| Formula | Symmetry | Case | experiment | Functional | Atomic volume [Å^3/atom] |
|---|---|---|---|---|---|
| LiZrIrGe | F-43m | - | - | PBEsol | 15 |
| KHS | P2₁/m | -1.2% biaxial strain parallel to (001) | - | PBEsol | 22 |
| Mg₂ZnO₃ | Immm | - | - | PET-OMat-S (machine-learned potential) | 10 |
| Ru₃Cu₂Al₅ | P4/mmm | - | - | PBEsol | 13 |
| AlAsO₄ | F4̄3m | - | AlAsO4 (P3121): volume = 13.61 Å³/atom (173 K, diffraction) | r2SCAN-L | 20 |
| GaAl5PAs5 | P3m1 | +1.2% biaxial strain in the (0001) plane | - | PET-OMAD-S (machine-learned potential) | 23 |
| CsRbSr₂P₂ | P4mm | - | - | PBEsol+D3 | 36 |
| α-GeTe | R3m | - | GeTe (Fm-3m): volume = 26.81 Å³/atom (diffraction) | AM05 | 26 |
| Na2In2S3Te | C2 | - | - | LDA | 27 |
| Ga₂PSb | C2/m | - | - | r2SCAN | 20 |
| Cd₄ZnSe₂Te₃ | R3m | - | - | r2SCAN | 31 |
| VRh | Cmmm | - | VRh (P4/mmm): volume = 13.58 Å³/atom (diffraction) | LDA | 13 |